First-principles data

HSE06+BSE run on magnesium calcium fluoride MgCa2F6 (P-31m) finished: binding energy of the lowest direct exciton = 1.365 eV, energy of the lowest bright exciton = 7.683 eV, refractive index at 589 nm with excitons = 1.478
r²SCAN run on Sc-Ru-Ir compound Sc4RuIr3 (Im-3m) finished: volume = 17 Å³/atom
MACE-MPA-0 (machine-learned potential) run on vanadium selenide VSe (P63/mmc), +2% axial strain along [0001] at fixed cross-section (remark: not the ground state; without LO-TO splitting) finished: highest zone-center phonon = 197 cm-1
rVV10 run on Ga4Se3S (P63mc), -1.2% (0001) biaxial strain finished: energy relative to the unstrained cell = 2.458 meV/atom, mean in-plane stress, positive in tension = -1.349 GPa
r²SCAN run on CaC2-II (C2/c) finished: theoretical smallest direct gap = 3.001 eV
r²SCAN run on magnesium cadmium mercury telluride Mg2Cd2HgTe5 (R3m), at p = 3 GPa (remark: without LO-TO splitting) finished: highest zone-center phonon = 293 cm-1
r²SCAN run on Ga2Al2AsBi3 (P3m1), fixed Ga2Al2AsSb3 cell finished: density of states within about 0.2 eV of the Fermi level = 0.052 states/eV per atom
r²SCAN run on Al5C3N (P63mc), -3% (10-10) biaxial strain (remark: without LO-TO splitting) finished: highest zone-center phonon = 965 cm-1 [observed: unstrained Al5C3N (P63mc): highest zone-centre phonon 855 cm⁻¹ (powder, Raman backscattering)]